DFT results

Compound	Symmetry	Case	Theory	Remark	Result	expt.
iron trichloride	-	freestanding sheet	DFT (PBE)	not the ground state	VBM depth below vacuum 7.2 eV	-
Mg3CdS4	P-43m	-3% biaxial strain in the (111) plane	SevenNet-l3i5 (machine-learned potential)	-	energy difference ΔE with respect to the unstrained lattice 12.89 meV atom⁻¹; mean in-plane stress σ∥ (positive = tensile) -2.988 GPa	-
titanium disilicide	Fm-3m	-	r2SCAN meta-GGA	-	total magnetic moment per atom 0.2 Bohr magnetons per atom	-
Cs4BaBr6	R-3c	+2.4% uniaxial strain along [11-20]	HSE06@PBE	-	calculated energy band gap 5.3 eV	-
TiSnF8	-	sheet	HSEsol	-	calculated energy band gap 6.1 eV	-
TiSi5C6	P3m1	-	DFT (PBE)	doubtful: it includes the strain energy of another functional's geometry	formation energy -0.2 eV atom⁻¹	-
Bi3In5	I4/mcm	ε_[110] = +0.75%, uniaxial	DFT (PBE)	-	volume 30 Å³/atom	-
cristobalite-type BPO4	I-4	-	DFT (PBE)	-	total (electronic + ionic) dielectric constant 5	-
PdCuAu	P2/m	+3.6% [100]/[010] shear strain	MACE-MPA-0 (machine-learned potential)	-	energy difference ΔE with respect to the unstrained lattice 3.611 meV atom⁻¹; τ 2.091 GPa	-
ordered NbS0.75Te1.25	Pm	-	r2SCAN+D3(BJ)	-	mean bond length between the Nb site and its 8 nearest neighbours 2.870 Å	-
VMoS3Te	Pmn2_1	-	r2SCAN+rVV10	doubtful: it includes the strain energy of another functional's geometry	formation energy -0.8 eV atom⁻¹	-
La2CoSnO6	P4/mmm	-	DFT (PBEsol)	-	volume 12 Å³/atom	-
tetragonal zirconium(IV) oxide	-	-	DFT (PBE)	-	lowest ω_opt(Γ) (< 0 if imaginary) 73.17 1/cm; average high-frequency dielectric constant 5.486	electronic permittivity = 4.9 (tetragonal, average over directions)
trigonal Se	P3221	-	DFT (PBEsol)	-	volumetric mass density 5.488 g cm⁻³; mean distance to the closest neighbouring atom 2.443 Å; lattice constant a 4.018 Å; lattice constant c 5.127 Å; mean bond length between the Se site and its 2 nearest neighbours 2.443 Å	density = 4.82 g/cm³ (298 K), a = 4.366, c = 4.954 Å (hexagonal A8)
Ge3N4	I-43d	-2.25% biaxial strain in the (110) plane, other dimensions held	HSE06@PBE	-	calculated smallest direct gap 3.466 eV	-
awaruite (FeNi3)	-	ε_biax = +2% in the (001) plane	LAK	-	density of states within about 0.2 eV of the Fermi energy 0.518 states/eV per atom; spin polarization ratio near the Fermi energy -50.87 %; largest local magnetic moment (spin contribution) 3.342 μB; energy difference ΔE with respect to the unstrained lattice 6.358 meV atom⁻¹; mean in-plane stress σ∥ (positive = tensile) 4.410 GPa	unstrained FeNi3 (Cu3Au type (L1_2), Pm-3m): ordered moment = 2.97 μB (for Fe, 298 K, neutron diffraction and magnetization)
BiAgPI	R3m	-	r2SCAN meta-GGA	-	volume 27 Å³/atom	-
Sn2Ni3Sb2	C2/m	ε_[001] = +1%, uniaxial	DFT (PBE)	-	volume 19 Å³/atom	-
PbBaSi2O6	Amm2	-	DFT (PBEsol)	-	calculated energy band gap 2.9 eV	-
ordered CdS0.5Se0.25Te0.25	P3m1	P3m1 ordering, 20% unlike pairs	r2SCAN+D3(BJ)	doubtful: it includes the strain energy of another functional's geometry	ΔE relative to the P3m1 ordered structure (40% unlike pairs) -1.747 meV atom⁻¹	-
Si4GeC3	P-43m	ε = +1% along [111], all other strain components zero	DFT (PBEsol)	doubtful	density of states within about 0.2 eV of the Fermi energy 0.112 states/eV per atom	-
ZrHf3Si8	Amm2	-	DFT (PBE)	-	calculated energy band gap 0.0 eV	-
anatase titanium(IV) oxide	I4_1/amd	ε_biax = +1.2% in the (001) plane	Buckingham (force field)	-	volume 11 Å³/atom	unstrained TiO2 (I41/amd): volume = 11.37 Å³/atom (298 K, diffraction)
magnesium monoxide	-	-	PBEsol+U	-	calculated energy band gap 4.6 eV	band gap = 7.77 eV (rocksalt, 300 K)